According to DFT (LDA), MoReSe₄ (P6̄m2) (remark: doubtful: it includes the strain energy of another functional's geometry) has a formation energy of -0.42 eV/atom.

At the r2SCAN+D3(BJ)-ATM level, rock salt titanium nitride (Fm3̄m) (uniaxial strain ∥ [001]: -1%) shows a density of states at the Fermi level of 0.401 states/eV per atom, a mean Fermi velocity of 7.452 10⁵ m/s, an energy relative to the unstrained cell of 1.879 meV/atom and a uniaxial stress, positive in tension of -6.454 GPa.

At the DFT (PBE) level, CdCuAl₄O₈ (F4̄3m) ((001)-plane biaxial strain: -1%) shows a density of 4.752 g/cm³, a mean distance to the nearest neighbour of 1.948 Å, a shortest distance from Cu to its first shell of neighbours of 2.022 Å, a longest distance from Cu to its first shell of neighbours of 2.022 Å and a strain normal to the (001) plane of 1.384 %.

At the PET-OMat-S (machine-learned potential) level, In₂AuBi (F4̄3m) shows a volume of 26.2 Å³/atom.

At the rev-vdW-DF2 level, GeBi₂Sb₂Te₇ (P3m1) shows a formation energy of -0.16 eV/atom.

According to PET-OMAD-S (machine-learned potential), Bi₂InN₃ (I4/mmm) (remark: without LO-TO splitting) has a highest zone-center phonon frequency of 499 cm-1.

According to DFT (PBEsol), Sr₅Bi₃ (P6₃/mcm) (uniaxial strain ∥ [112̄0]: +1.5%) has a mean transverse strain of -0.352 %.

At the DFT (PBE) level, ReO3-type aluminum fluoride (remark: without LO-TO splitting) shows a highest zone-center phonon frequency of 629 cm-1.

At the DFT (LDA) level, SrSnO2 (Cmc21) shows a volume of 16.2 Å³/atom.

According to MACE-MPA-0 (machine-learned potential), Ti₂W₂CoCu₃ (I4mm) (remark: without LO-TO splitting) has a highest zone-center phonon frequency of 239 cm-1.

At the DFT (PBEsol) level, CdGeO3 (R-3c) shows a formation energy of -1.46 eV/atom.

At the DFT (PBE) level, GaAlO3 (Cm) (-0.5% biaxial strain in the (001) plane) shows a lattice constant a of 12.12 Å, a lattice constant b of 2.996 Å, a lattice constant c of 5.808 Å, a density of 4.691 g/cm³, a mean distance to the nearest neighbour of 1.840 Å and a shortest distance from O to its first shell of neighbours of 1.790 Å.

According to MACE-MPA-0 (machine-learned potential), C15 ScAl₂ (Fd3̄m) has a formation energy of -0.49 eV/atom. Measurements on ScAl2 (Fd-3m) find a formation enthalpy of -141.6 kJ/mol (reaction calorimetry).

According to DFT (PBEsol), ordered Hg₀.₂₅Zn₀.₇₅Te (Amm2) (uniaxial strain ∥ [010]: -2%) has a computed smallest direct gap of 0.561 eV.

According to PET-MAD-S 1.6 (machine-learned potential), Al₇Mo (Pm3̄) has a longitudinal speed of sound in a polycrystal of 7.255 km/s, a transverse speed of sound in a polycrystal of 4.099 km/s and an elastic Debye temperature of 542.0 K.

At the DFT (PBE) level, FePt₂Ni (P4/mmm) shows a volume of 13.7 Å³/atom.

According to DFT (PBEsol), ZrTaTi2Si4 (Pmmm) (at 2 GPa) has a lattice constant a of 3.627 Å, a lattice constant b of 4.406 Å, a lattice constant c of 7.563 Å, a density of 6.598 g/cm³, a mean distance to the nearest neighbour of 2.603 Å and a shortest distance from Si to its first shell of neighbours of 2.587 Å.

At the optB88-vdW level, TiNbAlC (P6̄m2) ((0001)-plane biaxial strain: -1%) shows a volume of 14.1 Å³/atom.

At the PET-OMAD-S (machine-learned potential) level, ScH₂Cl (P6/mmm) (remark: without LO-TO splitting) shows a highest zone-center phonon frequency of 1346 cm-1.

According to DFT (PBEsol), Cs2NaAlCl6 (Fm-3m) has a Poisson's ratio (Hill average) of 0.255, a longitudinal speed of sound in a polycrystal of 3.580 km/s, a transverse speed of sound in a polycrystal of 2.052 km/s and an elastic Debye temperature of 227.6 K.

According to GFN1-xTB (tight binding), zinc-blende TiC (F-43m) has a shear modulus (Hill average) of 41.45 GPa, a Young's modulus (Hill average) of 115.7 GPa, an elastic constant C11 of 235.6 GPa, an elastic constant C12 of 157.7 GPa, an elastic constant C44 of 43.21 GPa and a Poisson's ratio (Hill average) of 0.395. In experiments on TiC (Fm-3m), the shear modulus is 186 GPa (single crystal, 298 K). In experiments on TiC (fcc, Fm-3m), the Young's modulus is 450 GPa. In experiments on TiC (phase not stated), the Poisson's ratio is 0.19 (near-stoichiometric).

According to PET-OMAD-S (machine-learned potential), Li₂PtSb (F4̄3m) has a formation energy of -0.67 eV/atom.

At the PBE+U level, Li₂ScCoF₇ (Imma) shows a lattice constant a of 7.537 Å, a lattice constant b of 10.59 Å and a lattice constant c of 7.053 Å.

At the MEAM (force field) level, face-centered cubic lithium shows a volume of 21.3 Å³/atom. Experiment gives it a volume of 21.35 Å³/atom (diffraction).